Simulation summary

formula  space group  system  method  result  measured
V₂AgO₆  P-1, No. 2  -  TM  largest spin moment on one atom 0.448 μB  -
K₂HgSiSe₄  I-42m, No. 121  with the lattice vectors of K₂HgGeSe₄  HLE16  theoretical band gap 2.46 eV  -
KLiCdS₂  C2/m, No. 12  -  r2SCAN50+SOC  theoretical band gap 5.49 eV  -
AlMnPd₆  P4/mmm, No. 123  -  PBEsol  lowest optical phonon at the zone centre (negative if imaginary) 47.63 cm⁻¹  -
HfNbGaC  P-6m2, No. 187  -  r2SCAN  bulk modulus 172 GPa  -
Ba6MoWO12  R-3  +2% biaxial strain in the (10-10) plane  PET-MAD-S 1.6 (machine-learned potential)  energy relative to the unstrained cell 5.743 meV/atom; mean in-plane stress, positive in tension 2.493 GPa  -
Sr₂RuZnO₆  I4/m, No. 87  -  PBEsol+SOC  magnetic moment 0.20 μB/atom  -
Ti₂WRuN₄  P-6m2, No. 187  -  HSE06  formation energy -0.65 eV/atom  -
FeCoPdNi  P2/m, No. 10  under biaxial strain of +0.5% in the (001) plane  WC  magnetic moment 1.39 μB/atom  unstrained Fe0.25Co0.25Ni0.25Pd0.25 (alloy, Fm-3m): saturation moment per atom = 1.478 μB (magnetization isotherm at 50 K)
TiNb₄  C2/m, No. 12  ε_[100] = +1.6%, uniaxial  r2SCAN+rVV10  volume 17.8 Å³/atom  -
Ba₂PtNi₃  R-3m, No. 166  -  HSE06  elastic constant C33 130.2 GPa; elastic constant C44 24.60 GPa; Poisson's ratio (Hill average) 0.356; longitudinal speed of sound in a polycrystal 3.490 km/s; transverse speed of sound in a polycrystal 1.649 km/s; elastic Debye temperature 208.4 K  -
CrB-type YGe  Cmcm  -  LDA  density of states within about 0.2 eV of the Fermi level 0.491 states/eV per atom; mean Fermi velocity 4.592 10⁵ m/s  -